formula & space group & system & functional & remark & result & experiment \\
\hline
LiTaO3 & Cmcm & (010) surface, 7.5 Å film & MACE-MPA-0 (machine-learned potential) & - & E$_{surf}$ 2.67 J m-2 & - \\
InAlPAs & P3m1 & Si substituting for As, 1 in 9 & PET-OMat-S (machine-learned potential) & - & ΔE$_{sub}$ 1.42 eV & - \\
zinc-blende CdSe & #216 & (110) surface plane, 4.3 Å film & PBE0@PBE & - & theoretical minimum direct band gap 3.449 eV & bulk CdSe (zincblende, F-43m): band gap = 1.7 eV (300 K) \\
W2MoGe2Si4 & Cm & Sb substituting for Ge (next to 1 Mo, 5 Si and 4 W), 1 in 6 & WC & - & electronic density of states near the Fermi level (within about 0.4 eV) 0.199 states/eV per atom & - \\
ordered NbAs$_{0.5}$P$_{0.5}$ & #44 & (010) surface plane, 6.8 Å film & PBE & - & electronic density of states near the Fermi level (within about 0.2 eV) 0.643 states/eV per atom & - \\
TaWMo & #156 & neutral molybdenum antisite on the tantalum site, 27-atom cell & PBE & - & average outward displacement of the defect's nearest neighbors -0.023 Å; greatest distance moved by any host atom 0.036 Å & - \\
MgCu2-type ScAl$_2$ & - & scandium-site hafnium, 1 in 8 & PBE & doubtful: it includes the strain energy of another functional's geometry & ΔE$_{sub}$ 0.14 eV & - \\
Fe & Fm-3m & (111) surface, 15.7 Å film & r²SCAN & doubtful & electronic density of states near the Fermi level (within about 0.2 eV) 1.765 states/eV per atom & - \\
GaAl$_5$PAs$_5$ & #6 & - & vdW-DF-C09 & doubtful: it includes the strain energy of another functional's geometry & enthalpy of formation -0.47 eV per atom & - \\
B2 LiHg & - & neutral hydrogen interstitial, 32-atom cell, Li-rich & PET-OMAD-S (machine-learned potential) & - & formation energy E$_f$ 0.43 eV & - \\
In$_3$PAs$_2$ & #44 & neutral indium vacancy (next to 3 As and 1 P), 30-atom cell, from the pure elements & PBEsol & - & formation energy E$_f$ 3.54 eV & - \\
ordered BiSbTe$_{2.5}$Se$_{0.5}$ & #8 & - & HSE06 & - & theoretical electronic band gap 0.39 eV & - \\
LiHg$_3$ & #194 & - & LDA & - & a-axis lattice constant 6.151 Å; c lattice constant 4.717 Å & a = 6.24, c = 4.794 Å (hexagonal) \\
MgSc$_2$Al & #225 & (110) surface plane, 4.9 Å film & PBEsol & - & average nearest-neighbour interatomic distance 2.927 Å; slab thickness between the outermost nuclei 3.513 Å; shortest nearest-neighbor distance 2.860 Å & - \\
InSbSTe2 & R3m & sheet, 2 layers & PBE+D3(BJ) & - & energy of cleavage 0.38 J m-2 & - \\
ordered Hf$_{1.75}$Ti$_{0.25}$CN & #25 & hafnium-site zirconium (site 5 of 5), 1 in 14 & PBE & - & electronic density of states near the Fermi level (within about 0.4 eV) 0.197 states/eV per atom & - \\
TaVO$_5$ & #10 & - & PBE & - & mean atomic volume 16.2 Å3/atom & TaVO5 (Pnma): volume = 16.19 Å³/atom (diffraction) \\
BiSb$_3$Se$_6$ & #8 & - & rev-vdW-DF2 & - & mean atomic volume 27.5 Å3/atom & - \\
rhombohedral LaAlO3 & R-3c & - & PBEsol & - & a-axis lattice constant 5.353 Å; c lattice constant 13.04 Å; volumetric mass density 6.583 g/cm³; average nearest-neighbour interatomic distance 2.016 Å; shortest nearest-neighbor distance 1.899 Å & a = 3.78 Å (perovskite), density = 6.51 g/cm³ (pseudocubic perovskite, single crystal, 298 K) \\
CdHgBr4 & C2/m & sheet, 1 layer & r²SCAN+rVV10 & - & theoretical electronic band gap 2.59 eV & - \\
ordered Ga$_{0.25}$Al$_{0.75}$N & #6 & - & HSEsol & - & theoretical widest DOS gap near the Fermi level E$_F$ 4.820 eV; theoretical energy of the lowest unoccupied state relative to the highest occupied state 4.820 eV & Ga0.25Al0.75N (alloy, wurtzite, P63mc): band gap = 5.25 eV (film, 300 K, deep-UV photoluminescence) \\
ordered CdS$_{0.5}$Se$_{0.5}$ & #156 & (11-20) surface plane, 8.4 Å film & HSE06 & - & EA 3.84 eV & - \\
Sb2STe2 & R3m & sheet, 2 layers & LDA & - & theoretical electronic band gap 0.28 eV & - \\
MnVBi$_2$ & #164 & (11-20) surface plane, 6.3 Å film & PET-OMat-S (machine-learned potential) & - & E$_{surf}$ 0.81 J m-2 & - \\
RuNiGe$_2$ & #4 & (001) surface plane, 9.5 Å film & r²SCAN & - & E$_{vac}$ − E$_F$ 4.55 eV & - \\
skippenite (Bi$_2$Se$_2$Te) & #166 & two-dimensional (2D) nanosheet, 3 layers & PBE+D3(BJ) & - & average nearest-neighbour interatomic distance 2.946 Å; vertical height h between the lowest and highest atoms 26.63 Å; average spacing between neighboring layers 9.675 Å & - \\
lautite (CuAsS) & Pnma & (100) surface, 5.7 Å film & PBE & - & theoretical minimum direct band gap 0.182 eV & - \\
ordered W$_{0.5}$Mo$_{0.5}$SeTe & #187 & neutral tellurium vacancy, 24-atom cell, from the pure elements & rev-vdW-DF2 & - & formation energy E$_f$ 2.28 eV & - \\
NaCuO$_2$ & #12 & - & LDA & - & theoretical electronic band gap 0.37 eV & - \\
6H-ZnS & - & (10-10) surface plane, 10.9 Å film & PBEsol & - & valence band maximum below the vacuum level 5.14 eV & ZnS (phase not stated): ionisation energy = 7.6 eV \\
SrRuO$_3$ & #63 & neutral ruthenium vacancy, 30-atom cell & rSCAN & - & electronic density of states near the Fermi level (within about 0.4 eV) 0.641 states/eV per atom & - \\
ordered InSe$_{0.25}$S$_{0.75}$ & #6 & - & PBEsol & - & a-axis lattice constant 4.435 Å; cell parameter along the b axis 3.990 Å; c lattice constant 10.76 Å & - \\